At the RPBE level, Pb5Ge3O11 [P3] shows a mean atomic volume of 19.4 Å³/atom. Experiment gives it a volume of 16.76 Å³/atom (diffraction). At the MS2 level, zinc-blende ZnS [F-43m] shows a ν_TO(Γ) of 276 cm⁻¹. Measurements on it find a zone-centre TO phonon of 271 cm⁻¹ (cubic, 298 K, Raman scattering). According to r2SCANh, LaSbS2Br2 [P21/c] (on the r2SCAN+rVV10 structure) has a theoretical band gap E_g of 3.03 eV. According to optB86b-vdW, CDP [P2_1/m] has a bulk modulus B of 26 GPa. According to LDA, trichromium silicide [Pm-3n] has a magnetic moment per atom of 0.00 μ_B/atom. At the PBEsol level, BaIrO3 [Pm-3m] shows a mean atomic volume of 12.8 Å³/atom. In the lab, BaIrO3 (Pm-3m) shows a volume of 13.79 Å³/atom (diffraction). At the r2SCAN+D3 level, CaZn2N2 [P-3m1] shows a mean atomic volume of 12.1 Å³/atom. According to LDA, ilmenite nickel titanium oxide has a static dielectric constant κ of 29.3. In experiments on it, the static permittivity is 17.1 (powder, impedance spectroscopy at 1 kHz). According to B3LYP, CaSnSiO5 [C2/c] (remark: of the electrons alone, at long wavelengths) has a n of 1.76 and an optical birefringence of 0.0456. When it is measured, the refractive index is 1.784 (malayaite, at 589 nm, single value given for biaxial mineral). At the HSE06+D3 level, chalcopyrite ZnGeP2 [I-42d] shows a mean atomic volume of 19.4 Å³/atom. As measured, it has a volume of 20.05 Å³/atom (diffraction). At the r2SCAN0 level, chalcopyrite copper gallium telluride (at the r2SCAN+rVV10 geometry) shows a theoretical band gap E_g of 2.24 eV. As measured, it has a band gap of 1.18 eV (chalcopyrite). According to r2SCAN+rVV10, perovskite samarium chromite has a unit-cell edge length a of 5.505 Å, a b-axis length of 7.617 Å and a c-axis length of 5.330 Å. Experimentally, it has a = 5.501, b = 7.645, c = 5.368 Å (polycrystal, 295 K, powder X-ray diffraction, on the paper's own axes).